{"compound": "CdS", "space_group": "P3m1, No. 156", "system": "biaxial ε∥ = -3%, (0001) plane", "method": "DFT-r2SCAN", "average volume per atom [A^3/atom]": 24.6, "experiment": "unstrained CdS (F-43m): volume = 24.81 Å³/atom (diffraction)"}
{"compound": "CdMg", "space_group": "P-6m2, No. 187", "method": "DFT (LDA)", "average volume per atom [A^3/atom]": 20.0, "experiment": "CdMg (Pmma): volume = 21.31 Å³/atom (diffraction)"}
{"compound": "Pb2MgMoO6", "space_group": "Fm-3m, No. 225", "method": "MACE-MPA-0 (machine-learned potential)", "average volume per atom [A^3/atom]": 13.0}
{"compound": "CdZnSiO4", "space_group": "Pmc21", "system": "at 4 GPa", "method": "WC", "average volume per atom [A^3/atom]": 9.8}
{"compound": "Ga7AlP3As5", "space_group": "Cm, No. 8", "system": "biaxial ε∥ = -1.6%, (001) plane", "method": "PET-OMAD-S+D3(BJ) (machine-learned potential)", "average volume per atom [A^3/atom]": 20.7}
{"compound": "Sr2MgIrO6", "space_group": "Fm-3m, No. 225", "system": "biaxial ε∥ = -3.6%, (001) plane", "method": "PET-OMat-S (machine-learned potential)", "remark": "not the ground state", "average volume per atom [A^3/atom]": 12.1}
{"compound": "Zr4Hf3N7", "space_group": "C2/m", "method": "DFT-PBEsol", "average volume per atom [A^3/atom]": 11.6}
{"compound": "LuNiF6", "space_group": "P42/mcm", "method": "PBE+U", "average volume per atom [A^3/atom]": 11.7}
{"compound": "tetragonal BaNi2As2", "method": "DFT-PBE", "average volume per atom [A^3/atom]": 20.5}
{"compound": "wurtzite GaAs", "space_group": "P63mc, No. 186", "method": "DFT-r2SCAN", "average volume per atom [A^3/atom]": 22.9, "experiment": "GaAs (F-43m): volume = 22.59 Å³/atom (diffraction)"}
{"compound": "Al2NP", "space_group": "R3m", "system": "-1% biaxial strain in the (0001) plane", "method": "PET-OMat-S+D3(BJ) (machine-learned potential)", "average volume per atom [A^3/atom]": 14.6}
{"compound": "BiRu2AlO6", "space_group": "R3, No. 146", "method": "DFT-r2SCAN", "average volume per atom [A^3/atom]": 11.3}